Computed values

SCAN predicts that hexagonal Ti₅Si₃ has a formation energy per atom of -0.79 eV/atom. Experimentally, it has a formation enthalpy of -0.748 eV/atom (298 K).
HSE06+D3 predicts that wurtz-stannite AgCd₂GaS₄ has a computed direct band gap of 2.32 eV. Measurements on it find a band gap of 2.28 eV (single crystal, 297 K, optical absorption edge).
rVV10 predicts that A15 Nb₃Au has a formation energy per atom of -0.07 eV/atom.
revPBE gives klockmannite CuSe in P63/mmc an a-axis length of 4.065 Å and a cell parameter along the c axis of 17.714 Å. In experiments on CuSe (P63/mmc), a = 3.93, c = 17.22 Å (klockmannite).
r²SCAN0 predicts that CdCl2 in R-3m (remark: without LO-TO splitting) has a maximum zone-center phonon frequency (no LO-TO splitting) of 227 cm^-1.
PBE+U predicts that perovskite RbCoF₃ has an electronic dielectric constant of 2.56. When it is measured, the electronic permittivity is 2.18 (infrared reflectivity fit).
vdW-DF3-opt2 predicts that Cs₂HfF₆ in P-3m1, No. 164 has a formation energy per atom of -3.60 eV/atom.
r²SCAN+D3 gives α-Zr in P6₃/mmc, No. 194 a cell volume per atom of 23.1 A^3/atom. When it is measured, the volume is 23.28 Å³/atom (diffraction).
revPBE+D3 predicts that YbP in Fm-3m, No. 225 has a bulk modulus K of 73 GPa. In the lab, it shows a bulk modulus of 104 GPa (295 K, synchrotron powder X-ray diffraction under pressure).
BEEF-vdW predicts that clinopyroxene CaFeSi₂O₆ has a cell volume per atom of 11.7 A^3/atom. In experiments on it, the volume is 11.25 Å³/atom (diffraction).
GGA-PBE predicts that HoAu₂ in I4/mmm, No. 139 has a cell volume per atom of 20.9 A^3/atom. Experiment gives it a volume of 20.15 Å³/atom (diffraction).
r²SCAN gives herzenbergite (SnS) a cell volume per atom of 25.6 A^3/atom. Measurements on SnS (Pnma) find a volume of 24.54 Å³/atom (diffraction).
r²SCAN0 gives LaPO4 in P21/c (remark: of the electrons alone, at long wavelengths) an optical refractive index of 1.75 and a double refraction of 0.0518. In the lab, it shows a refractive index of 1.785 (monazite, at 589 nm, least principal value).
GGA-PBEsol gives B2 CsI a maximum phonon frequency at Γ with the non-analytical term correction of 86.7 cm^-1 and a zone-center LO phonon frequency of 86.7 cm^-1. When CsI (Pm-3m) is measured, the zone-centre LO phonon is 85 cm⁻¹ (CsCl type, infrared reflectivity oscillator fit).
rev-vdW-DF2 gives CrBr₃ in R-3, No. 148 a Cr spin magnetic moment m_s of 2.80 μB. When it is measured, the ordered moment is 2.83 μB (rhombohedral BiI3 type, for Cr, polarized neutron diffraction).
optB88-vdW predicts that AlVTe₂O₈ in P2₁/c, No. 14 has a formation energy per atom of -2.03 eV/atom.
LAK predicts that GdScS₃ in Pnma, No. 62 has an a-axis length of 7.089 Å, a length of lattice vector b of 9.643 Å and a cell parameter along the c axis of 6.507 Å. When it is measured, a = 7.036, b = 9.457, c = 6.383 Å (diffraction, on the paper's own axes).
r²SCAN+D4 predicts that Bi₃FeMo₂O₁₂ in C2/c, No. 15 has a cell volume per atom of 13.7 A^3/atom.
DFT-LDA gives NbCo₃ in P6₃mc, No. 186 a cell volume per atom of 11.5 A^3/atom.
rev-vdW-DF2 predicts that V₅Si₃ in I4/mcm, No. 140 has a total magnetic moment per atom of 0.00 μ_B/atom.
BEEF-vdW gives ilmenite-type MgTiO₃ a formation energy per atom of -2.99 eV/atom. As measured, it has a formation enthalpy of -1570 kJ/mol (298 K, Kubaschewski's thermochemical tables).
r²SCANh gives Sr₂SnS₃F₂ in Pnma, No. 62 (r2SCAN-optimized structure) a computed bandgap of 3.18 eV. Experimentally, Sr2SnS3F2 (orthorhombic) has a band gap of 3.06 eV.
rVV10 predicts that rhodochrosite (MnCO₃) in R-3c, No. 167 has a bulk modulus K of 106 GPa. As measured, it has a bulk modulus of 107 GPa (calcite structure, powder, 300 K, high-pressure energy-dispersive XRD).
PBE0 predicts that h-TbInO₃ (remark: 4f levels left out) has a computed bandgap of 4.27 eV.
revPBE+D3 predicts that Mn3Sn in P63/mmc has a Mn spin magnetic moment m_s of 2.47 μB. Experiment gives it an ordered moment of 2.54 μB (single crystal, for Mn, single-crystal neutron diffraction at 300 K).
PBE0 gives NaInO₂ in R-3m, No. 166 an a-axis length of 3.237 Å and a cell parameter along the c axis of 16.384 Å. Experiment gives it a = 3.235 Å (rhombohedral delafossite, hexagonal setting).
r²SCANh predicts that rock-salt BaO has an elastic stiffness c33 of 134 GPa, an elastic stiffness c44 of 35.2 GPa and an elastic stiffness c66 of 35.2 GPa. Experimentally, it has a C44 of 34 GPa (NaCl structure).
BLYP gives galena (PbS) in Fm-3m, No. 225 (remark: negative for an imaginary frequency, so the structure is unstable in this method) a frequency of the q = 0 transverse optical mode of -49.6 cm^-1. In experiments on it, the zone-centre TO phonon is 65.3 cm⁻¹ (rock salt, 4 K).
HSE06 with spin-orbit coupling gives In₄Te₃ in Pnnm, No. 58 (r2SCAN+rVV10 optimized structure) a computed direct band gap of 0.43 eV. Experiment gives In4Te3 (Pnnm) a band gap of 0.48 eV.
r²SCAN+D4 predicts that α-Nb₂C in Pnma, No. 62 has a formation energy per atom of -0.60 eV/atom. In the lab, Nb2C (phase not stated) shows a formation enthalpy of -194.97 kJ/mol (298 K).
revPBE gives half-Heusler HfCoSb in F-43m, No. 216 a polycrystalline shear modulus G of 79.6 GPa, a polycrystalline elastic modulus E of 199 GPa, an isotropic Poisson ratio ν of 0.253, an elastic stiffness c11 of 261 GPa, an elastic stiffness c12 of 71.3 GPa and an elastic stiffness c13 of 71.3 GPa. When HfCoSb (F-43m) is measured, the Young's modulus is 192 GPa (half-Heusler, polycrystal, spark plasma sintered, PEM).
rVV10 predicts that La2O2(SO4) in C2/c has a longitudinal sound velocity of 5.54 km s⁻¹, a transverse acoustic velocity of 2.78 km s⁻¹ and a Debye temp. of 384 K. Experimentally, it has a Debye temperature of 360 K (powder, calorimetric, common value for Y, La and Eu compounds, +/-50 K, heat-pulse calorimetry).